Computed values

## InGaP2 (P3m1)
PET-OMat-S (machine-learned potential) results
elastic stiffness c44: 31.67 GPa
Hill-averaged Poisson ratio: 0.261
Vickers hardness predicted by an empirical model: 5.622 GPa
aggregate compressional wave velocity V_P: 5.155 km/s
polycrystalline shear wave velocity: 2.933 km/s
elastic-constant Debye temperature T_D: 338.2 K

## CsCl-type RuV
r2SCAN results
elastic stiffness c44: 103.3 GPa

## hexagonal HgCsSb (P63/mmc)
PBE results
elastic stiffness c44: 7.67 GPa
Hill-averaged Poisson ratio: 0.262
aggregate compressional wave velocity V_P: 2.386 km/s
polycrystalline shear wave velocity: 1.354 km/s
elastic-constant Debye temperature T_D: 128.5 K

## In2AlAs3 (I-4m2)
PBE results
elastic stiffness c44: 37.60 GPa
Hill-averaged Poisson ratio: 0.271
Vickers hardness predicted by an empirical model: 4.420 GPa
aggregate compressional wave velocity V_P: 4.379 km/s
polycrystalline shear wave velocity: 2.453 km/s
elastic-constant Debye temperature T_D: 269.7 K

## trigonal Ru2Zr3HfN6 (P-3m1)
MACE-MPA-0 (machine-learned potential) results
elastic stiffness c44: 72.09 GPa
Hill-averaged Poisson ratio: 0.321
aggregate compressional wave velocity V_P: 6.451 km/s
polycrystalline shear wave velocity: 3.311 km/s
elastic-constant Debye temperature T_D: 486.0 K

## GaInAsBi (R3m)
PBE results
remark: doubtful
elastic stiffness c44: 19.31 GPa
Hill-averaged Poisson ratio: 0.290
aggregate compressional wave velocity V_P: 3.347 km/s
polycrystalline shear wave velocity: 1.822 km/s
elastic-constant Debye temperature T_D: 191.9 K

## TiN (titanium mononitride)
PBEsol results
elastic stiffness c44: 171.7 GPa
Hill-averaged Poisson ratio: 0.227
aggregate compressional wave velocity V_P: 10.16 km/s
polycrystalline shear wave velocity: 6.040 km/s
elastic-constant Debye temperature T_D: 947.1 K
expt.: C44 170 GPa (cubic), Poisson's ratio 0.25, longitudinal speed of sound 9.4 km/s (Brillouin scattering), transverse speed of sound 5.72 km/s (Brillouin scattering), Debye temperature 636 K (B1, calorimetric, computed per mole of metal atoms only, low-temperature specific heat)

## ω-zirconium (P6/mmm)
CHGNet 0.3.0 (machine-learned potential) results
elastic stiffness c44: 3.70 GPa
Hill-averaged Poisson ratio: 0.450
aggregate compressional wave velocity V_P: 4.093 km/s
polycrystalline shear wave velocity: 1.235 km/s
elastic-constant Debye temperature T_D: 147.0 K
expt.: Poisson's ratio 0.311 (ultrasonic velocities), longitudinal speed of sound 4.996 km/s (polycrystal, ultrasonic interferometry at about 7-11 GPa), transverse speed of sound 2.616 km/s (polycrystal, ultrasonic interferometry at about 7-11 GPa), Debye temperature 306.1 K (polycrystal, from elastic constants, from ultrasonic speeds at about 7-11 GPa)

## rhombohedral AgYOS (R3m)
SevenNet-0 (machine-learned potential) results
elastic stiffness c44: 13.74 GPa
Hill-averaged Poisson ratio: 0.385
aggregate compressional wave velocity V_P: 4.090 km/s
polycrystalline shear wave velocity: 1.768 km/s
elastic-constant Debye temperature T_D: 228.7 K

## rhombohedral ZnK4PAs (R3m)
PET-OMAD-S (machine-learned potential) results
elastic stiffness c44: 3.76 GPa

## trigonal Al3PAs2 (P3m1), same cell size and shape as Ga3PAs2
GFN1-xTB (tight binding) results
elastic stiffness c44: 24.42 GPa
Hill-averaged Poisson ratio: 0.235
aggregate compressional wave velocity V_P: 5.048 km/s
polycrystalline shear wave velocity: 2.972 km/s
elastic-constant Debye temperature T_D: 342.4 K

## tetragonal Mn2FeCSi (P4/mmm)
PET-OMat-S (machine-learned potential) results
elastic stiffness c44: 67.95 GPa

## rhombohedral Al3Co2 (R-3m)
PET-OMat-S (machine-learned potential) results
elastic stiffness c44: 56.51 GPa
Hill-averaged Poisson ratio: 0.302
aggregate compressional wave velocity V_P: 6.339 km/s
polycrystalline shear wave velocity: 3.375 km/s
elastic-constant Debye temperature T_D: 476.0 K

## Hg3S2Te (I-4m2)
Stillinger-Weber (force field) results
elastic stiffness c44: 24.01 GPa
Hill-averaged Poisson ratio: 0.356
aggregate compressional wave velocity V_P: 3.171 km/s
polycrystalline shear wave velocity: 1.500 km/s
elastic-constant Debye temperature T_D: 166.2 K

## trigonal Al2Nb3Ti3C4 (P3m1)
SevenNet-l3i5 (machine-learned potential) results
elastic stiffness c44: 78.75 GPa
Hill-averaged Poisson ratio: 0.293
aggregate compressional wave velocity V_P: 7.345 km/s
polycrystalline shear wave velocity: 3.974 km/s
elastic-constant Debye temperature T_D: 558.3 K

## trigonal Mg6S3Se2Te (P3m1)
PET-MAD-S 1.6 (machine-learned potential) results
elastic stiffness c44: 16.28 GPa